| Formula | Space group | Case | Functional | Result | lab value |
|---|---|---|---|---|---|
| orthorhombic Al2 As1 Ga1 Sb2 | No. 44 | under 1.5 GPa pressure | DFT (PBEsol) | a 4.211 Å; lattice constant b 12.61 Å; c 5.935 Å; ρ$_{calc}$ 4.658 g/cc; mean NN distance 2.511 Å; shortest center-to-vertex distance in the Sb coordination polyhedron 2.621 Å | - |
| monoclinic ordered Ge$_{0.5}$Si$_{2.5}$N$_4$ | No. 6 | under biaxial strain of +2.4% in the (010) plane | DFT (LDA) | first-shell Ge bond distance (max.) 1.854 Å; lattice strain Δd/d$_0$ of the (010) planes -0.913 % | - |
| tetragonal O2 Sn1 Zn1 | No. 99 | - | PBE+D3(BJ) | volume per atom 16.8 A^3/atom | - |
| hexagonal Mo2 Nb1 Re1 S8 | No. 187 | under biaxial strain of +1.6% in the (0001) plane | PBE+D3(BJ) | lattice strain Δd/d$_0$ of the (0001) planes -0.402 % | - |
| TaNb2W4Al | P4/mmm | +1.2% biaxial strain in the (110) plane | DFT (r2SCAN) | calculated band gap E$_g$ 0.00 eV | - |
| orthorhombic C5 Nb1 Ta3 W1 | No. 44 | - | DFT (PBEsol) | ΔH$_f$ -0.49 eV atom⁻¹ | - |
| monoclinic Fe1 O4 | No. 15 | - | rev-vdW-DF2 | electron effective mass m* 1.95 mₑ | - |
| rhombohedral Ag1 Co1 | No. 166 | +0.75% uniaxial deformation along [0001] | DFT (PBEsol) | mean ε$_{trans}$ -0.164 % | - |
| K2S3 | Cmc21 | - | SevenNet-l3i5+D3(BJ) (machine-learned potential) | volume per atom 26.2 A^3/atom | volume = 27.08 Å³/atom (diffraction) |
| monoclinic ordered WS$_{1.5}$Se$_{0.5}$ | No. 8 | under 4 GPa pressure | PET-OMat-S+D3(BJ) (machine-learned potential) | volume per atom 17.1 A^3/atom | - |
| monoclinic Hf1 S3 | No. 11 | - | r²SCAN+rVV10 | electron effective mass m* 0.65 mₑ | - |
| trigonal Fe2 Ni1 | No. 164 | - | DFT (LDA) | magnetic moment 1.74 μ_B/atom | - |
| cubic Cu2 S1 | No. 224 | - | PET-OMAD-S (machine-learned potential) | volume per atom 19.3 A^3/atom | Cu2 S1 (P43212): volume = 15.02 Å³/atom (diffraction) |
| trigonal ordered Hf$_{1.5}$Zr$_{1.5}$Al$_3$C$_5$ | No. 156 | - | DFT (PBE) | a 3.345 Å; c 27.60 Å; ρ$_{calc}$ 6.773 g/cc; mean NN distance 2.146 Å; shortest center-to-vertex distance in the Al coordination polyhedron 1.931 Å; first-shell Al bond distance (max.) 2.062 Å | - |
| monoclinic Ga1 Mn3 | No. 6 | under biaxial strain of +0.75% in the (001) plane | DFT (PBEsol) | volume per atom 11.9 A^3/atom | - |
| tetragonal Ba1 Hf2 O6 Pb1 | No. 123 | strained +5.4% in shear between [100] and [001] | HSE06@PBE | calculated band gap E$_g$ 4.70 eV | - |
| MoGa4 | Immm | at 4 GPa | DFT (PBEsol) | first-shell Mo bond distance (max.) 2.807 Å; volume change -3.234 % | - |
| cubic ordered Sn$_{0.5}$Ge$_{2.5}$N$_4$ | No. 216 | - | PET-MAD-S 1.6 (machine-learned potential) | ΔH$_f$ -0.02 eV atom⁻¹ | - |
| monoclinic ordered Hf$_{0.25}$Ti$_{0.75}$Si | No. 6 | +3% uniaxial deformation along [010] | WC | mean density of states in a window of roughly ±0.2 eV centred on E$_F$ 0.297 states/eV per atom | - |
| triclinic Ba1 Ga2 O7 V2 | No. 1 | - | PBE+U | volume per atom 17.5 A^3/atom | - |
| monoclinic ordered Ge$_{0.25}$Si$_{0.75}$O$_2$ | No. 10 | -2.4% uniaxial deformation along [100] | HSE06@PBE | calculated E$_g$ (direct) 6.049 eV | - |
| monoclinic ordered ScGa$_{0.5}$Al$_{0.5}$O$_3$ | No. 8 | - | SevenNet-l3i5+D3(BJ) (machine-learned potential) | ΔH$_f$ -2.96 eV atom⁻¹ | - |
| tetragonal Fe1 Nb1 O6 Sr2 | No. 123 | - | DFT (r2SCAN) | mean density of states in a window of roughly ±0.2 eV centred on E$_F$ 0.139 states/eV per atom; spin polarisation near the Fermi level -49.54 %; largest local magnetic moment (spin contribution) 4.017 Bohr magnetons | - |
| trigonal ordered HfSSe$_{0.5}$Te$_{0.5}$ | No. 156 | under biaxial strain of +1.2% in the (0001) plane | rev-vdW-DF2 | mean density of states in a window of roughly ±0.2 eV centred on E$_F$ 0.301 states/eV per atom; energy difference ΔE with respect to the unstrained lattice 3.176 meV atom⁻¹; mean biaxial stress (tension positive) 1.732 GPa | - |